tetragonal CdHgZn2Se4 [P-42m, #111], +3% shear strain between [110] and [001] by HSE06 => computed bandgap energy 1.26 eV
WP [I41md] by r²SCAN => electrical resistivity at 300 K 27.3 μΩ-cm [observed: WP (orthorhombic MnP-type (B31), Pnma): resistivity 40 μΩ cm (single crystal, 295 K, four-probe resistivity)]
tetragonal In4AlSb5 [I-4, #82] by r²SCAN => computed minimum direct band gap 0.416 eV
rhombohedral LuBiO3 [R-3, #148], at 2 GPa by PBEsol => frequency of the lowest Γ-point optical mode (negative values denote imaginary frequencies) 102.1 cm⁻¹, average high-frequency dielectric constant 5.698, polarization-averaged long-wavelength refractive index 2.387, double refraction (n_e − n_o) -0.054
BaLaRh2Ge2 [P4mm] by HSE06 (remark: doubtful: it relaxed to a cell whose proportions differ from the given one's by over 8%) => E_form -0.89 eV/atom
orthorhombic HfTaTi2N4 [Pmm2, #25] by PBEsol => θ_D from the mean sound velocity 600.6 K
CaLaRuNi [Amm2] by PET-OMat-S (machine-learned potential) => G_H 19.15 GPa, E_Hill 50.64 GPa, Poisson's ratio from the Hill-averaged bulk and shear moduli 0.322, longitudinal sound speed in the polycrystalline material 3.494 km/s, polycrystalline transverse sound velocity 1.788 km/s, θ_D from the mean sound velocity 208.3 K
cubic MgScIrRh [F-43m, #216] by r²SCAN => average volume per atom 15.6 Å³ per atom